DFT-r2SCAN gives CaGe2O5 (#2) a cell parameter a of 5.421 Å, a b lattice parameter of 5.537 Å, a c lattice constant of 6.881 Å, a mass per unit volume of 4.848 g/cm^3, a ⟨d_NN⟩ of 1.837 Å and a mean nearest-neighbour (NN) distance of calcium for a coordination number of 8 of 2.482 Å. Experimentally, it has c = 6.862 Å (powder X-ray diffraction, on the paper's own axes). Experimentally, CaGe2O5 (phase not stated) has a density of 4.86 g/cm³. PET-OMat-S (machine-learned potential) gives NbMo6 (#166) (remark: without LO-TO splitting) a top zone-centre optical mode of 236 cm⁻¹. MACE-MPA-0+D3(BJ) (machine-learned potential) gives SrCaNI (#164) a formation energy from the elements of -1.40 eV atom⁻¹. BEEF-vdW predicts that Rb2Ag2TiSe4 (#21) has a formation energy from the elements of -0.95 eV atom⁻¹.